monoclinic yttrium niobate (YNbO4) (P2/c) by GGA-PBEsol => computed minimum direct energy gap 3.727 eV; vs expt.: YNbO4 (C2/c): optical gap = 4.4 eV (at an unstated temperature, from Tauc plots of transmittance, on a single crystal)